{"compound": "sulvanite Cu₃NbSe₄", "system": "rhenium replacing niobium (ReNb), substitution level 1/4", "method": "B3LYP", "remark": "doubtful", "computed width of the largest electronic gap close to E_F [eV]": 1.628, "experiment": "undoped Cu3NbSe4 (P-43m): band gap = 2.14 eV (powder, optical absorption)"}
{"compound": "ordered Mg₀.₇₅Zn₀.₂₅O", "space_group": "C2/m", "system": "indium replacing zinc (InZn), substitution level 1/4", "method": "DFT (PBE)", "computed width of the largest electronic gap close to E_F [eV]": 2.524, "computed E_gap (HOMO-LUMO) [eV]": 0.000}
{"compound": "YAlO3", "space_group": "R32", "method": "HSE06@PBE", "computed width of the largest electronic gap close to E_F [eV]": 5.994, "computed E_gap (HOMO-LUMO) [eV]": 5.994}
{"compound": "ordered Ge₀.₂₅Si₀.₇₅O₂", "space_group": "P2/m", "system": "neutral vacancy on the silicon sublattice (VSi) (site 1 of 2), calculated in a cell of 48 atoms", "method": "DFT (PBEsol)", "remark": "doubtful: the moment doesn't fit the electron count, so bands are partly filled on this k-mesh", "computed width of the largest electronic gap close to E_F [eV]": 3.811, "computed E_gap (HOMO-LUMO) [eV]": 0.000}
{"compound": "ordered Ge₀.₁₂₅Si₀.₈₇₅C", "space_group": "P3m1", "system": "gallium replacing silicon (GaSi) (site 6 of 7), with 14.3% gallium", "method": "DFT (PBEsol)", "computed width of the largest electronic gap close to E_F [eV]": 0.690, "computed E_gap (HOMO-LUMO) [eV]": 0.000}
{"compound": "gallium aluminum oxide GaAlO₃", "space_group": "Cm", "method": "HSE06@PBE", "computed width of the largest electronic gap close to E_F [eV]": 4.764, "computed E_gap (HOMO-LUMO) [eV]": 4.764, "experiment": "GaAlO3 (alloy, R-3c): band gap = 6.45 eV (film, XPS energy-loss onset)"}
{"compound": "ordered Sc₀.₈Al₀.₂N", "space_group": "Immm", "system": "oxygen replacing nitrogen (ON) (site 2 of 3), with 20% oxygen", "method": "r2SCAN meta-GGA", "computed width of the largest electronic gap close to E_F [eV]": 0.960, "computed E_gap (HOMO-LUMO) [eV]": 0.000}
{"compound": "ordered ScGa₀.₅Al₀.₅O₃", "space_group": "R3", "system": "neutral gallium antisite on the scandium site (GaSc) (site 1 of 2), calculated in a cell of 40 atoms", "method": "r2SCAN meta-GGA", "computed width of the largest electronic gap close to E_F [eV]": 4.768, "computed E_gap (HOMO-LUMO) [eV]": 4.768}
{"compound": "bismuth iron aluminum oxide BiFe₂AlO₆", "space_group": "R3", "method": "HSE06 hybrid DFT", "computed width of the largest electronic gap close to E_F [eV]": 2.745, "computed E_gap (HOMO-LUMO) [eV]": 2.745, "largest local spin magnetic moment μ_spin [μ_B]": 3.936}
{"compound": "magnesium lithium nitride MgLiN", "space_group": "Imm2", "system": "neutral interstitial hydrogen atom (Hᵢ), -2.4% biaxial strain in the (110) plane, 24-atom supercell", "method": "HSEsol", "remark": "doubtful: the moment doesn't fit the electron count, so bands are partly filled on this k-mesh", "computed width of the largest electronic gap close to E_F [eV]": 1.441, "computed E_gap (HOMO-LUMO) [eV]": 0.000, "total magnetic moment per cell [μ_B]": 0.750, "largest local spin magnetic moment μ_spin [μ_B]": 0.166, "experiment": "undoped MgLiN (alloy, Fm-3m): band gap = 3.3 eV"}
{"compound": "lutetium yttrium oxide LuYO₃", "space_group": "P3m1", "method": "WC", "computed width of the largest electronic gap close to E_F [eV]": 4.326, "computed E_gap (HOMO-LUMO) [eV]": 4.326}
{"compound": "zinc-blende BeSe", "space_group": "F-43m", "method": "r2SCAN meta-GGA", "computed width of the largest electronic gap close to E_F [eV]": 3.095, "computed E_gap (HOMO-LUMO) [eV]": 3.095, "experiment": "band gap = 4.3 eV (adamantine, 300 K)"}
{"compound": "Ge3Si3N8", "space_group": "R3", "method": "HSE06 hybrid DFT", "computed width of the largest electronic gap close to E_F [eV]": 4.710, "computed E_gap (HOMO-LUMO) [eV]": 4.710}
{"compound": "indium gallium zinc oxide InGaZnO₄", "space_group": "R3m", "method": "DFT-LDA", "computed width of the largest electronic gap close to E_F [eV]": 1.196, "computed E_gap (HOMO-LUMO) [eV]": 1.196, "experiment": "InGaZnO4 (R-3m): band gap = 3.5 eV (single crystal)"}
{"compound": "zinc thallium gallium oxide ZnTlGaO₄", "space_group": "R3m", "method": "HSE06 hybrid DFT", "computed width of the largest electronic gap close to E_F [eV]": 1.934, "computed E_gap (HOMO-LUMO) [eV]": 1.934}
{"compound": "Mg3Cd2Zn3Se8", "space_group": "Cmm2", "system": "neutral Mg-on-Cd antisite (site 1 of 2), 32-atom cell", "method": "DFT (PBEsol)", "computed width of the largest electronic gap close to E_F [eV]": 1.524, "computed E_gap (HOMO-LUMO) [eV]": 1.524}